WOsB$_{4}$ [#51]
functional: DFT-r2SCAN
calculated bandgap: 0.00 eV

La$_{2}$Mn$_{2}$I [#194]
functional: DFT-PBE
magnetic moment: 0.00 μB/atom

AgGaSnSe$_{4}$ [#82]
functional: HSEsol
calculated bandgap: 1.82 eV
measured: AgGaSnSe4 (tetragonal): band gap 1.7 eV

CsNbN$_{2}$ [#122]
functional: r²SCANh
cell volume per atom: 21.0 Å^3/atom

LaOBr (lanthanum oxybromide) [#166]
functional: r²SCAN+rVV10
calculated bandgap: 3.91 eV
measured: LaOBr (P4/nmm): band gap 5.35 eV (powder, diffuse reflectance)

La$_{3}$W$_{2}$N$_{7}$ [#139]
functional: DFT-PBE
magnetic moment: 0.00 μB/atom

Fr$_{4}$BaU$_{3}$O$_{12}$ [#204]
functional: DFT-HSE06
calculated smallest direct gap: 4.03 eV

NaTlZn$_{2}$F$_{6}$ [#123]
functional: DFT-HSE06
calculated smallest direct gap: 5.54 eV

CsKPt [#62]
functional: DFT-r2SCAN
ΔE$_{f}$: -0.10 eV per atom

CaEu2H6 [P-62m]
functional: r²SCAN+rVV10
largest site-resolved magnetic moment: 6.59 μB
saturation magnetization: 1.45 T
energy of the lowest non-ferromagnetic order relative to the ferromagnetic state: 8 meV per magnetic atom

CeFe2B2C [I4/mmm, #139]
functional: DFT-r2SCAN
largest site-resolved magnetic moment: 2.27 μB
saturation magnetization: 0.00 T
magnitude of the spin polarization at the Fermi level: 0.0 %

YNiAs [F-43m]
functional: DFT-r2SCAN
ΔE$_{f}$: -1.03 eV per atom

Mg(OH)$_{2}$·H$_{2}$O [#5]
functional: vdW-DF-cx
cell volume per atom: 8.0 Å^3/atom

RuMoF6 [Fm-3m]
functional: r²SCAN+U
ΔE$_{f}$: -2.24 eV per atom

NaMgBO$_{3}$ [#12]
functional: DFT-r2SCAN
calculated density: 2.97 g/cm³
atomization energy per atom: 5.54 eV per atom

spinel cadmium chromite
functional: r²SCAN+U
largest site-resolved magnetic moment: 2.50 μB
saturation magnetization: 0.87 T
energy of the lowest non-ferromagnetic order relative to the ferromagnetic state: 2 meV per magnetic atom

AgSbS$_{2}$ (silver antimony sulfide) [#227]
functional: DFT-r2SCAN
magnetic moment: 0.00 μB/atom

Tl2NiVCl6 [Fm-3m, #225]
functional: r²SCAN+rVV10
largest site-resolved magnetic moment: 2.50 μB
saturation magnetization: 0.25 T
energy of the lowest non-ferromagnetic order relative to the ferromagnetic state: 15 meV per magnetic atom

BaCaMo2O8 [P-3m1]
functional: DFT-HSE06
calculated smallest direct gap: 6.04 eV
calculated density: 3.62 g/cm³
formation energy ΔE$_{cp}$ relative to the most competing phases: 29 meV/atom

Na4FeO2F3 [P-3m1]
functional: r²SCAN+U
cell volume per atom: 11.3 Å^3/atom

Li5CuN2 [P6/mmm]
functional: DFT-HSE06
ΔE$_{f}$: -0.36 eV per atom

K$_{3}$Au$_{2}$ [#164]
functional: DFT-PBE
magnetic moment: 0.00 μB/atom

FeGaS$_{3}$ [#8], element: Fe
functional: PBEsol+U+V (U and V by linear response)
maximum local magnetic moment (PBEsol+U+V): 3.51 μB

BaFe4S5 [C2/m]
functional: DFT-r2SCAN
largest site-resolved magnetic moment: 3.16 μB
saturation magnetization: 0.00 T
energy of the lowest non-ferromagnetic order relative to the ferromagnetic state: -168 meV per magnetic atom